* ordered Ge₀.₅Si₀.₅O₂ in No. 173, at 3 GPa: PBE atomic volume 15.9 A^3/atom
* ScBN₂ in No. 156, at 5 GPa: r2SCAN atomic volume 9.9 A^3/atom
* Ni₉PtFe₂ in No. 123: PET-OMat-S (machine-learned potential) atomic volume 11.4 A^3/atom
* TaZr in No. 221: EAM (force field) atomic volume 20.2 A^3/atom
* CuPt-ordered GaP₀.₅As₀.₅: GFN1-xTB (tight binding) atomic volume 23.2 A^3/atom
* Eu2Zn5Sb in Cmcm: PBE+U atomic volume 22.4 A^3/atom
* Ga₂NSb in No. 115: LDA atomic volume 18.4 A^3/atom
* Pt8Ge3Si5 in Pm, -0.5% biaxial strain in the (001) plane: PBEsol atomic volume 15.3 A^3/atom
* Re₃B in No. 63, at 4 GPa: PET-OMAD-S (machine-learned potential) atomic volume 12.1 A^3/atom; vs observed: Re3B (Cmcm) at ambient pressure: volume = 12.21 Å³/atom (diffraction)
* NbTaLi₂O₆ in No. 146, biaxially strained by +1% in the (0001) plane: PBE atomic volume 11.0 A^3/atom
* Cr₂LaB₆ in No. 71: r2SCAN atomic volume 9.5 A^3/atom
* rutile MnF2 in P42/mnm: r2SCAN atomic volume 13.0 A^3/atom; vs observed: volume = 13.10 Å³/atom (diffraction)
* Al₅InAs₆ in No. 25: PET-MAD-S 1.6 (machine-learned potential) atomic volume 23.7 A^3/atom
* matlockite-type SrFBr, uniaxially strained by -3% along [110]: CHGNet 0.3.0+D3(BJ) (machine-learned potential) atomic volume 21.9 A^3/atom
* rock-salt ZrN in Fm-3m, +2% uniaxial strain along [001]: r2SCAN atomic volume 12.2 A^3/atom; vs observed: unstrained ZrN (Fm-3m): volume = 11.99 Å³/atom (diffraction)
* Co2InNi in Cmmm: MACE-MPA-0 (machine-learned potential) atomic volume 13.3 A^3/atom
* Al₅Ta in No. 182: PBE atomic volume 16.3 A^3/atom
* WTaZrN₃ in No. 156, at 5 GPa: PET-OMAD-S (machine-learned potential) atomic volume 10.5 A^3/atom
* Cd₃S₂Se in No. 164: r2SCAN atomic volume 21.2 A^3/atom
* NbTaAsP in No. 44, uniaxially strained by -3% along [100]: PBEsol atomic volume 16.1 A^3/atom
* ordered Na₀.₅Li₂.₅P in No. 156, biaxially strained by +2% in the (0001) plane: PBEsol atomic volume 16.4 A^3/atom
* Al₂GaAsSb₂ in No. 156, biaxially strained by +1% in the (112̄0) plane: PBE atomic volume 28.3 A^3/atom
* SrMnO3 in C2221: PBE+U atomic volume 12.2 A^3/atom; vs observed: SrMnO3 (P63/mmc): volume = 11.64 Å³/atom (diffraction)
* TiV3Co4Si4 in Pm, +0.8% uniaxial strain along [100]: PBEsol atomic volume 11.9 A^3/atom
* ordered GeS₀.₄Se₀.₆ in No. 12: r2SCAN atomic volume 21.1 A^3/atom
* diamond cubic Si: LDA atomic volume 19.6 A^3/atom; vs observed: volume = 20.02 Å³/atom (300 K, diffraction)
* WHfO₄ in No. 7: PBE atomic volume 11.1 A^3/atom
* LiSbSe₂ in No. 166: PBEsol atomic volume 22.4 A^3/atom
* Na2Li2VO4 in Cmcm: PBE+U atomic volume 12.8 A^3/atom
* InTaN2O in C2/m, at 6 GPa: PET-OMat-S (machine-learned potential) atomic volume 12.1 A^3/atom
* ordered TaAs₀.₅P₀.₅ in No. 44, biaxially strained by -0.8% in the (100) plane: PBEsol atomic volume 16.1 A^3/atom
* matlockite-type SrFCl in P4/nmm: PBE atomic volume 20.4 A^3/atom; vs observed: volume = 19.74 Å³/atom (diffraction)